compound & symmetry & case & functional & calculated energy gap [eV] & experiment \\
\hline
WMoTe4 & Cm & - & AM05 & 0.7 & - \\
CdI2-type hafnium(IV) selenide & - & two-dimensional structure, number of layers: 4 & r2SCAN+rVV10 & 0.7 & bulk HfSe2 (P-3m1): band gap = 1.1 eV \\
WSSe & P3m1 & - & DFT (LDA) & 0.4 & WSSe (P3m1): optical gap = 1.89 eV (film, 1 layer, 4 K, reflectance contrast and photoluminescence) \\
Al2PAs & R3m & (11-20) surface, 9.9 Å film & DFT-PBE & 0.9 & - \\
(010)-oriented Nb$_2$S$_5$ surface & No. 59 & film thickness 15.1 Å & hybrid DFT (HSE06) & 0.0 & - \\
(100)-oriented ordered Sn$_{0.2}$Ge$_{0.8}$ surface & No. 12 & 6.1 Å thick hydrogen-passivated film & DFT-PBE & 1.1 & - \\
disilicon dinitride oxide (Si$_2$N$_2$O) & - & (110) thin film, ≈9 Å thick, N → Sb substitution at the outermost N sites & HSE06@PBE & 1.2 & - \\
HgI2-type zinc(II) chloride & - & two-dimensional structure, number of layers: 3 & PBE+D3 & 4.0 & - \\
(11-20)-oriented Al$_4$PAs$_2$Sb surface & No. 156 & film thickness 8.2 Å & PBE0@PBE & 2.6 & - \\
BiAsF$_{10}$ & No. 83 & - & DFT (r2SCAN) & 2.7 & - \\
MgSb2O6 & P42/mnm & (100) surface, 9.4 Å film & DFT-PBE & 1.9 & bulk MgSb2O6 (P42/mnm): optical gap = 4.3 eV (powder, optical) \\
ordered In$_{0.5}$Al$_{0.5}$N & No. 166 & - & optB88-vdW & 2.0 & In0.5Al0.5N (alloy, wurtzite, P63mc): optical gap = 2.56 eV (film, sputtered on sapphire, degenerate n-type 10^20-10^21 cm-3, Burstein-Moss shifted) \\
magnesium metavanadate (MgV$_2$O$_6$) & No. 12 & (010) facet, film thickness 6.9 Å & DFT (r2SCAN) & 3.1 & - \\
ordered Hf$_{0.5}$Zr$_{0.5}$O$_2$ & No. 50 & - & PBEsol0 & 6.6 & - \\
K3LiNb4O12 & R3m & - & DFT-PBEsol & 2.3 & - \\
Ti$_4$Ta$_2$MoWSi$_8$ & No. 38 & - & DFT-PBEsol & 0.0 & - \\
(110)-oriented Ta$_2$V$_3$CN$_4$ surface & No. 139 & film thickness 4.2 Å & DFT (r2SCAN) & 0.0 & - \\
Si2GeO6 & C222 & - & DFT-PBE & 4.7 & - \\
IrCoSi2 & - & (001) film, about 9 Å thick & MS2 & 0.0 & - \\
(11-20)-oriented SnGeSeTe surface & No. 160 & film thickness 8.4 Å & r2SCAN+rVV10 & 0.9 & - \\
LaSO & Cmce & (110) surface, 8.2 Å film & DFT-PBE & 1.9 & LaSO (Cmce): optical gap = 2.56 eV (the onset of absorption within the sulphur pairs, at an unstated temperature, by diffuse reflectance, on a powder) \\
rhombohedral dibismuth triselenide & No. 166 & two-dimensional structure, number of layers: 2 & optB88-vdW & 0.5 & Bi2Se3 (tetradymite-type, 6 quintuple layers, R-3m): optical gap = 0.5 eV (few layers, film, 6 layers, optical absorption) \\
W$_2$MoS$_4$Se$_2$ & No. 8 & two-dimensional structure, 1 layer thick & HSE06@PBE & 2.3 & - \\
Pd$_3$PtTe$_4$ & - & (10-10) thin film, ≈7 Å thick, Te → Se substitution at the outermost Te sites & r2SCAN+D3(BJ)-ATM & 0.0 & - \\